Calculated properties

Task: estimate the PBE+U result for Ca2VFeO5 in Cc.
Answer: cell length a 15.94 Å, lattice parameter b 5.642 Å, unit-cell parameter c 5.539 Å and angle β between the conventional lattice vectors a and c 110.2 deg

Task: estimate the DFT-PBEsol result for trigonal GaAlPSb in #156.
Answer: cell length a 4.082 Å, unit-cell parameter c 6.766 Å, volumetric mass density 4.242 g/cm3 and ⟨dNN⟩ 2.447 Å

Task: estimate the DFT-PBEsol result for 1T-Li₂MnO₂ (uniaxial strain ∥ [0001]: +1.5%).
Answer: cell length a 3.157 Å, unit-cell parameter c 5.312 Å, volumetric mass density 3.650 g/cm3, ⟨dNN⟩ 1.994 Å, d_min(Li–first shell) 1.933 Å and longest center-to-vertex distance in the Li coordination polyhedron 2.069 Å
When unstrained Li2MnO2 (P-3m1) is measured, a = 3.195, c = 5.303 Å (diffraction).

Task: estimate the DFT-PBE result for trigonal Co₇Pd₃ in #156 (uniaxial strain ∥ [11̄00]: -1%).
Answer: cell length a 2.606 Å, unit-cell parameter c 20.88 Å, volumetric mass density 9.826 g/cm3, ⟨dNN⟩ 2.502 Å, d_min(Co–first shell) 2.422 Å and longest center-to-vertex distance in the Co coordination polyhedron 2.673 Å